Simulation summary

Cu2CdSiS4 (Pc) was studied in HSE06, where its min. optical phonon freq. at Γ (imag. as negative) equals 55.55 cm⁻¹.
Within PET-OMat-S (machine-learned potential), Y2IrAgC (P4/mmm) is found to have a maximum phonon frequency at Γ (simulation cell) of 941.3 cm⁻¹.
Within r2SCAN+D3(BJ)-ATM, RbScTeSe (P1) (remark: doubtful) is found to have an electron effective mass of 0.68 mₑ.
Within r²SCAN, La2Pt4ZnAg3 (C222) (-2% isotropic strain within the (100) plane) (remark: without LO-TO splitting) is found to have a top zone-centre optical mode of 198 cm⁻¹.
Within DD-RSH-CAM+SOC, ordered Mg0.8Zn0.2Se (R3m) is found to have a calculated VBM–CBM gap of 3.70 eV.
TiIrCdAl (F-43m) was studied in BLYP, where its formation energy equals -0.43 eV per atom.
Zn2SiO4 phase II was studied in rigid-ion Morse (force field), where its average volume per atom equals 11.3 Å^3/atom. As measured, Zn2SiO4 (R-3) has a volume of 12.42 Å³/atom (diffraction).
ordered Sc3Pd2Al0.5In0.5 (I4/mmm) was studied in PET-OMat-S (machine-learned potential) (remark: without LO-TO splitting), where its top zone-centre optical mode equals 260 cm⁻¹.
cuprite (Cu2O) (ε_[111] = +2.25%, uniaxial) was studied in r²SCAN, where its lattice parameter along the a axis equals 4.247 angstrom, its density ρ equals 6.207 g/cm3, its ⟨d_NN⟩ equals 1.839 angstrom, its minimum first-shell distance around Cu equals 1.838 angstrom, its longest Cu–neighbour distance in the first coordination sphere equals 1.843 angstrom and its mean strain normal to the load axis equals -1.095 %. As measured, unstrained Cu2O (cubic, Pn-3m) has a = 4.26 Å. As measured, unstrained Cu2O (cuprite, Pn-3m) has a density of 6.1 g/cm³ (specific gravity).
hR24-WB3 was studied in GGA-PBEsol (remark: without LO-TO splitting), where its top zone-centre optical mode equals 984 cm⁻¹.
MoPt (P21/m) was studied in HSE12s+SOC (remark: doubtful), where its average Fermi velocity equals 4.971 10⁵ m/s.
Within rev-vdW-DF2, InGa4P5 (R3m) (remark: doubtful: it includes the strain energy of another functional's geometry) is found to have a formation energy of -0.34 eV per atom.
Sn3Se4Te2 (P3m1) (under an applied pressure of 2 GPa) was studied in r2SCAN+D3(BJ), where its average volume per atom equals 26.6 Å^3/atom.
SrGeN2 (I-42d) was studied in GGA-PBEsol (remark: without LO-TO splitting), where its top zone-centre optical mode equals 759 cm⁻¹.
Within SevenNet-0+D3(BJ) (machine-learned potential), ordered InSe0.75S0.25 (Pm) is found to have an arithmetic mean of the Voigt and Reuss shear moduli of 11.99 GPa, a Young's modulus (Voigt–Reuss–Hill average) of 32.23 GPa, a maximum phonon frequency at Γ (simulation cell) of 259.9 cm⁻¹, an InS–InSe mixing energy (R-3m endmembers as reference) of 4.552 meV per atom and a Poisson's ratio (Voigt–Reuss–Hill average) of 0.344.
Within LDA, AuAlSeS (Pma2) is found to have a hole eff. mass (directional harmonic avg.) of 0.272 mₑ and a maximum phonon frequency at Γ (simulation cell) of 483.7 cm⁻¹.